First-principles data

[PBEsol] chalcopyrite-type zinc tin antimonide: c44 = 30.35 GPa, ν_VRH = 0.285, longitudinal wave speed cL in a polycrystal = 3.714 km s⁻¹, aggregate shear-wave velocity VS = 2.035 km s⁻¹, θD^el = 214.9 K; vs experiment: longitudinal speed of sound 4.03 km/s (corrected for porosity, at room temperature, by ultrasonic pulse echo, on a sintered polycrystal of 85% density), transverse speed of sound 2.302 km/s (polycrystal, 295 K, ultrasonic pulse echo), Debye temperature 243 K (polycrystal, from elastic constants, from pulse-echo speeds of sound extrapolated to zero porosity)
[PET-OMAD-S (machine-learned potential)] CaBGeH (#156): c44 = 59.93 GPa, ν_VRH = 0.142, longitudinal wave speed cL in a polycrystal = 6.754 km s⁻¹, aggregate shear-wave velocity VS = 4.364 km s⁻¹, θD^el = 608.4 K
[MACE-MPA-0 (machine-learned potential)] VZr2N3 (vanadium zirconium nitride) (#139) (remark: not the ground state): c44 = 88.37 GPa, ν_VRH = 0.299, longitudinal wave speed cL in a polycrystal = 7.576 km s⁻¹, aggregate shear-wave velocity VS = 4.057 km s⁻¹, θD^el = 599.8 K
[SevenNet-0 (machine-learned potential)] BeZnS2 (beryllium zinc sulfide) (#156): c44 = 31.51 GPa, ν_VRH = 0.296, longitudinal wave speed cL in a polycrystal = 6.112 km s⁻¹, aggregate shear-wave velocity VS = 3.291 km s⁻¹, θD^el = 422.4 K
[PET-OMAD-S (machine-learned potential)] HfCo2Si2 (I4/mmm): c44 = 111.3 GPa, ν_VRH = 0.268, longitudinal wave speed cL in a polycrystal = 6.020 km s⁻¹, aggregate shear-wave velocity VS = 3.388 km s⁻¹, θD^el = 477.6 K
[PBEsol] B2 ruthenium monoaluminide: c44 = 137.0 GPa, ν_VRH = 0.276, longitudinal wave speed cL in a polycrystal = 6.830 km s⁻¹, aggregate shear-wave velocity VS = 3.801 km s⁻¹, θD^el = 533.5 K; vs experiment: Poisson's ratio 0.28 (polycrystal, experimental column of Table 8)
[PET-OMAD-S (machine-learned potential)] scheelite-type CaMoO4 (I41/a): c44 = 33.10 GPa, ν_VRH = 0.310, longitudinal wave speed cL in a polycrystal = 5.435 km s⁻¹, aggregate shear-wave velocity VS = 2.851 km s⁻¹, θD^el = 406.3 K; vs experiment: C44 36.9 GPa (tetragonal 4/m, single crystal), Poisson's ratio 0.286 (tetragonal, single crystal, 298 K, Hill average of single-crystal constants, adiabatic, ultrasonic pulse), longitudinal speed of sound 5.601 km/s (tetragonal, single crystal, 298 K, Hill average of single-crystal constants, adiabatic, ultrasonic pulse), transverse speed of sound 3.06 km/s (293 K, Hill average from single-crystal elastic constants), Debye temperature 432.8 K (298 K, from elastic constants, Hill average from single-crystal elastic constants, ultrasonic pulse)
[PBEsol] B1 zirconium(IV) carbide: c44 = 156.8 GPa, isotropically averaged Drude plasma energy = 3.211 eV, direction-averaged ρλ = 30.50 10⁻¹⁶ Ω m², ν_VRH = 0.208, longitudinal wave speed cL in a polycrystal = 8.320 km s⁻¹, aggregate shear-wave velocity VS = 5.051 km s⁻¹; vs experiment: C44 159.3 GPa (cubic, single crystal, 298 K), Poisson's ratio 0.196 (cubic, polycrystal, 293 K), longitudinal speed of sound 8.24 km/s (298 K)
[PBEsol] Cu2ZnGeTe4 (#121): c44 = 32.77 GPa, ν_VRH = 0.313, longitudinal wave speed cL in a polycrystal = 3.801 km s⁻¹, aggregate shear-wave velocity VS = 1.982 km s⁻¹, θD^el = 221.1 K
[MACE-MPA-0 (machine-learned potential)] Ta2HfC3 (tantalum hafnium carbide) (#139): c44 = 206.8 GPa, ν_VRH = 0.225, longitudinal wave speed cL in a polycrystal = 6.872 km s⁻¹, aggregate shear-wave velocity VS = 4.093 km s⁻¹, θD^el = 596.4 K
[PBEsol] SrGaGeH (#156), +3% biaxial strain parallel to (0001): c44 = 38.97 GPa, ΔE vs. the undeformed cell = 14.69 meV per atom, ⟨σ∥⟩ (tension positive) = 4.104 GPa, ν_VRH = 0.149, longitudinal wave speed cL in a polycrystal = 4.304 km s⁻¹, aggregate shear-wave velocity VS = 2.765 km s⁻¹
[MACE-MPA-0 (machine-learned potential)] TaGaN2 (tantalum gallium nitride) (#156): c44 = 40.80 GPa, ν_VRH = 0.366, longitudinal wave speed cL in a polycrystal = 5.084 km s⁻¹, aggregate shear-wave velocity VS = 2.337 km s⁻¹, θD^el = 337.6 K
[PET-OMAD-S (machine-learned potential)] Zn2SeTe (#160): c44 = 20.47 GPa, ν_VRH = 0.305, longitudinal wave speed cL in a polycrystal = 3.954 km s⁻¹, aggregate shear-wave velocity VS = 2.095 km s⁻¹, θD^el = 237.9 K
[PET-OMat-S+D3(BJ) (machine-learned potential)] BaPb2P2 (barium lead phosphide) (#164): c44 = 25.28 GPa, ν_VRH = 0.383
[PET-MAD-S 1.6 (machine-learned potential)] hexagonal tantalum diboride: c44 = 252.2 GPa, ν_VRH = 0.184, longitudinal wave speed cL in a polycrystal = 6.487 km s⁻¹, aggregate shear-wave velocity VS = 4.036 km s⁻¹, θD^el = 633.8 K; vs experiment: Debye temperature 452 K (calorimetric, low-temperature heat capacity)
[PET-OMat-S (machine-learned potential)] TaVMoC2 (tantalum vanadium molybdenum carbide) (#160): c44 = 114.6 GPa, ν_VRH = 0.286, longitudinal wave speed cL in a polycrystal = 6.494 km s⁻¹, aggregate shear-wave velocity VS = 3.558 km s⁻¹, θD^el = 522.3 K
[SevenNet-0 (machine-learned potential)] beryllium molybdate (#82): c44 = 29.57 GPa, ν_VRH = 0.359, longitudinal wave speed cL in a polycrystal = 6.728 km s⁻¹, aggregate shear-wave velocity VS = 3.159 km s⁻¹, θD^el = 387.4 K
[MEAM (force field)] hcp elemental lithium (#194): c44 = 3.94 GPa, ν_VRH = 0.329, longitudinal wave speed cL in a polycrystal = 6.197 km s⁻¹, aggregate shear-wave velocity VS = 3.130 km s⁻¹, θD^el = 377.2 K; vs experiment: Debye temperature 355 K (hcp, calorimetric, low-temperature limit); Li (Im-3m): transverse speed of sound 2.3 km/s (polycrystal, 295 K, ultrasonic pulse-echo); Li (bcc, Im-3m): Poisson's ratio 0.362 (298 K, annealed); Li (phase not stated): longitudinal speed of sound 6030 m/s (83 K)
[PBEsol] VTa3N4 (vanadium tantalum nitride) (#187): c44 = 247.0 GPa, ν_VRH = 0.211, longitudinal wave speed cL in a polycrystal = 7.207 km s⁻¹, aggregate shear-wave velocity VS = 4.359 km s⁻¹, θD^el = 663.2 K
[PBEsol] tantalum monophosphide (#109): c44 = 121.4 GPa, ν_VRH = 0.261, longitudinal wave speed cL in a polycrystal = 5.832 km s⁻¹, aggregate shear-wave velocity VS = 3.318 km s⁻¹, θD^el = 440.8 K
[PET-OMat-S (machine-learned potential)] NbHfCN (#123): c44 = 100.7 GPa, ν_VRH = 0.270, longitudinal wave speed cL in a polycrystal = 6.548 km s⁻¹, aggregate shear-wave velocity VS = 3.678 km s⁻¹, θD^el = 538.2 K
[PBEsol] rock salt hafnium(III) nitride (#225), at 12 GPa: c44 = 132.0 GPa, ν_VRH = 0.266, longitudinal wave speed cL in a polycrystal = 6.393 km s⁻¹, aggregate shear-wave velocity VS = 3.609 km s⁻¹, θD^el = 539.1 K; vs experiment: HfN (NaCl type, Fm-3m) at ambient pressure: Debye temperature 291 K (298 K, diffraction, X-ray Debye-Waller factors); HfN (cubic, Fm-3m) at ambient pressure: Poisson's ratio 0.25; HfN (rock salt, Fm-3m) at ambient pressure: C44 150 GPa
[SevenNet-0 (machine-learned potential)] CuBaAs (P-6m2): c44 = 17.34 GPa, ν_VRH = 0.306, longitudinal wave speed cL in a polycrystal = 3.630 km s⁻¹, aggregate shear-wave velocity VS = 1.919 km s⁻¹, θD^el = 216.0 K
[PET-OMAD-S+D3(BJ) (machine-learned potential)] MgZnSe2 (magnesium zinc selenide) (#186): c44 = 14.38 GPa, ν_VRH = 0.356, longitudinal wave speed cL in a polycrystal = 4.297 km s⁻¹, aggregate shear-wave velocity VS = 2.030 km s⁻¹, θD^el = 237.6 K
[PET-OMat-S (machine-learned potential)] D022 tantalum trialuminide: c44 = 93.51 GPa, ν_VRH = 0.225, longitudinal wave speed cL in a polycrystal = 6.032 km s⁻¹, aggregate shear-wave velocity VS = 3.592 km s⁻¹, θD^el = 469.9 K
[PET-OMAD-S (machine-learned potential)] In3GaP4 (P-4m2): c44 = 44.26 GPa, ν_VRH = 0.292, Vickers hardness HV from an empirical formula = 5.014 GPa, longitudinal wave speed cL in a polycrystal = 4.927 km s⁻¹, aggregate shear-wave velocity VS = 2.672 km s⁻¹, θD^el = 307.7 K
[optB86b-vdW] intermetallic CuIr (#123): c44 = 102.2 GPa, isotropically averaged Drude plasma energy = 7.381 eV, basal-plane Drude plasma energy ħω_p = 8.003 eV, intraband plasma frequency ωp (E ∥ c) = 5.946 eV, direction-averaged ρλ = 4.455 10⁻¹⁶ Ω m², resistivity–mean free path product in the basal plane = 4.024 10⁻¹⁶ Ω m²
[PBEsol] intermetallic TlMgBi (#129): c44 = 3.62 GPa, ν_VRH = 0.353
[MACE-MPA-0 (machine-learned potential)] Ti3MoAl2N2 (titanium molybdenum aluminum nitride) (#156): c44 = 120.9 GPa, ν_VRH = 0.242, longitudinal wave speed cL in a polycrystal = 8.008 km s⁻¹, aggregate shear-wave velocity VS = 4.673 km s⁻¹, θD^el = 654.4 K
[PBEsol] indium mononitride: c44 = 48.16 GPa, ν_VRH = 0.324, Vickers hardness HV from an empirical formula = 8.184 GPa, longitudinal wave speed cL in a polycrystal = 5.477 km s⁻¹, aggregate shear-wave velocity VS = 2.793 km s⁻¹, θD^el = 374.5 K; vs experiment: Vickers hardness 11.2 GPa, Debye temperature 660 K (calorimetric, fit over narrow temperature range, heat capacity Debye fit); InN (P63mc): C44 55 GPa (film, grazing-incidence inelastic x-ray scattering)
[PBEsol] rock-salt YSe (Fm-3m): c44 = 14.12 GPa, isotropically averaged Drude plasma energy = 6.507 eV, direction-averaged ρλ = 10.54 10⁻¹⁶ Ω m², ν_VRH = 0.326, longitudinal wave speed cL in a polycrystal = 4.699 km s⁻¹, aggregate shear-wave velocity VS = 2.389 km s⁻¹
[SevenNet-l3i5 (machine-learned potential)] CaGaO (P4/nmm): c44 = 23.40 GPa, ν_VRH = 0.335, longitudinal wave speed cL in a polycrystal = 5.234 km s⁻¹, aggregate shear-wave velocity VS = 2.605 km s⁻¹, θD^el = 344.1 K